Simulation summary

compound & space group & case & method & remark & result & expt. \\
\hline
Hf$_3$SiO$_8$ & I$\bar{4}$2m & - & GGA-PBEsol & - & volume 10.5 Å³/atom & - \\
TaS2 & R-3m & -3% uniaxial strain along [11-20], other dimensions held & HSE03 & - & average DOS within approximately ±0.2 eV of the Fermi level 0.413 states/eV per atom; ⟨v$_F$⟩ 6.197 10⁵ m/s & - \\
Al$_5$Ga$_2$P$_6$As & R3m & at 2 GPa & PET-OMat-S (machine-learned potential) & - & volume 20.7 Å³/atom & - \\
CO2 & Pnma & at 2 GPa & r2SCAN+D3(BJ) & - & volume 12.2 Å³/atom & CO2 (Pa-3) at ambient pressure: volume = 14.82 Å³/atom (150 K, diffraction) \\
MnMoP$_2$ & P6$_3$/mmc & - & GGA-PBEsol & - & net magnetic moment μ 0.36 Bohr magnetons per atom & - \\
FeRh5Ni2 & I4/mmm & - & PET-OMat-S (machine-learned potential) & - & second-order elastic constant C$_{44}$ 162.5 GPa; polycrystalline Poisson's ratio ν (Hill average) 0.245; speed of sound (longitudinal, polycrystalline) 5.662 km s⁻¹; aggregate shear-wave velocity V$_S$ 3.292 km s⁻¹; θ$_D$^el 464.2 K & - \\
C14H18Au2Cl4N2 & C2/m & +0.75% biaxial strain in the (001) plane & DD-RSH-CAM & - & computed direct band gap 4.155 eV & - \\
melilite-type Sr$_2$MnGe$_2$OS$_6$ & - & spins ferromagnetic & r2SCAN+rVV10 & - & computed band gap E$_g$ 1.93 eV & Sr2MnGe2OS6 (tetragonal, P-421m): band gap = 3.2 eV \\
CuNb$_2$O$_6$ & P4$_2$/mnm & - & r²SCAN & - & volume 11.4 Å³/atom & CuNb2O6 (Pbcn): volume = 11.26 Å³/atom (diffraction) \\
LiNCO & R3m & - & PET-OMat-S (machine-learned potential) & - & volume 11.2 Å³/atom & - \\
CrIr$_3$Rh$_2$ & Amm2 & - & MACE-MPA-0 (machine-learned potential) & - & frequency of the lowest Γ-point optical mode (negative values denote imaginary frequencies) 88.07 1/cm & - \\
Ni$_3$Mo$_2$Al & P4/mmm & - & LDA & - & average DOS within approximately ±0.2 eV of the Fermi level 0.825 states/eV per atom & - \\
Mg5SSeTe3 & R3m & - & r²SCAN & - & mass per unit volume 3.436 g/cc; average nearest-neighbor distance 2.622 Å; unit-cell parameter a 4.373 Å; c lattice constant 53.88 Å; ⟨d$_{NN}$⟩ (Mg site, 4-fold coordination) 2.688 Å & - \\
C$_7$H$_9$NO$_2$Se & P1 & +1.2% uniaxial strain along [001] & r2SCAN+D3(BJ) & doubtful: the cell isn't fully relaxed & volume 9.8 Å³/atom & - \\
Cu3Mg & Pm-3m & - & LDA & - & incompressibility 127 GPa & - \\
Au5Cu3 & I4mm & - & HSE03 & - & volume 15.6 Å³/atom & - \\